Within r2SCAN, Ag1 Br2 Li1 [#123] is found to have a cell volume per atom of 23 Å3/atom.
Within r2SCAN+rVV10, KLaTe2 [R-3m] is found to have a pressure coefficient of the mean refractive index of 29.41 10⁻³ per GPa, a maximum stress-optic constant C of 16.1 per TPa, a largest longitudinal-mode acousto-optic figure of merit of 31.76 10⁻¹⁵ s³/kg and a maximum Brillouin figure of merit n⁷p²/(ρv) of 641.5 10⁻⁹ m² s/kg.
C2 N7 Na5 [#2] was studied in r2SCAN+rVV10, where its crystal density equals 1.88 g/cc, its decomposition energy (negative if stable) equals 60 meV atom⁻¹ and its cohesion energy equals 4.33 eV atom⁻¹.
Within r2SCAN, O1 Sn1 Ti3 [#221] is found to have a crystal density of 6.21 g/cc, a decomposition energy (negative if stable) of 92 meV atom⁻¹, a cohesion energy of 5.30 eV atom⁻¹ and an electronic density of states at the Fermi level N(E$_F$) of 0.74 per eV per atom.
Within r2SCAN, Ba1 Cd1 Ge1 S4 [#82] is found to have a calculated band-gap energy of 2.5 eV. Experimentally, Ba1 Cd1 Ge1 S4 (orthorhombic, Fdd2) has a band gap of 2.58 eV.
P4 Si2 W1 [#194] was studied in r2SCAN+rVV10 with independent particles and HSE06's gap, where its independent-particle electronic dielectric constant equals 12.91, its polarization anisotropy of the absorption onset equals 0.54 eV, its maximum theoretical power conversion efficiency (PCE) of a solar absorber layer 500 nm thick equals 32.9 % and its abs. coeff. (589 nm) equals 10.60 per μm.
Within r2SCAN+rVV10, In2 P2 S6 [#146] is found to have an electron density-of-states effective mass of 1.07 mₑ, a m*$_e$ along the lightest axis of 0.44 mₑ, a maximum directional electron effective mass of 3.11 mₑ, an interband spacing to the next-higher band at the electron band edge of 1.59 eV, a valence-band DOS effective mass of 4.10 mₑ and a lowest hole effective mass in any crystal direction of 1.36 mₑ.
Within r2SCAN, As1 Ni1 Rh1 [#129] is found to have a crystal density of 10.01 g/cc, a decomposition energy (negative if stable) of -42 meV atom⁻¹, a cohesion energy of 4.75 eV atom⁻¹ and an electronic density of states at the Fermi level N(E$_F$) of 0.14 per eV per atom. In experiments on As1 Ni1 Rh1 (P4/nmm), the density is 10.09 g/cm³ (zaccariniite, Cu2Sb type, synthetic, directly measured).
K2 Lu2 O6 Sn1 [#63] was studied in HSE06, where its calculated minimum direct band gap equals 4.90 eV.
Within r2SCAN, barium tellurite [#161] is found to have a cell volume per atom of 18 Å3/atom. Measurements on BaTeO3 (P21/m) find a volume of 18.76 Å³/atom (diffraction).
LiLuHg6 [P-6m2] was studied in isotropic Eliashberg theory in PBEsol, where its T$_c$ (isotropic Migdal–Eliashberg) equals 1.1 K.
Within HSE06, H3 Li1 Mg1 [#33] is found to have a calculated band-gap energy of 4.9 eV.
Within r2SCAN, Li1 S3 Ta1 [#161] is found to have an electron density-of-states effective mass of 2.98 mₑ, a m*$_e$ along the lightest axis of 0.50 mₑ, a maximum directional electron effective mass of 0.67 mₑ, an interband spacing to the next-higher band at the electron band edge of 0.34 eV, a valence-band DOS effective mass of 1.90 mₑ and a lowest hole effective mass in any crystal direction of 0.64 mₑ.
Within r2SCAN, Al1 I1 Pd2 [#139] is found to have a solar-weighted absorptance of a planar surface of 60 %, a −ε′/ε″ (633 nm) of 0.00, a spectral reflectance at 633 nm of 38 % and a luminous transmittance in daylight (10 nm film) of 48 %.
Within r2SCAN, lutetium oxyiodide [#129] is found to have a crystal density of 7.40 g/cc and a decomposition energy (negative if stable) of 7 meV atom⁻¹.
Au2 Ca1 Si2 [#139] was studied in r2SCAN, where its ΔH$_f$ equals -0.5 eV atom⁻¹.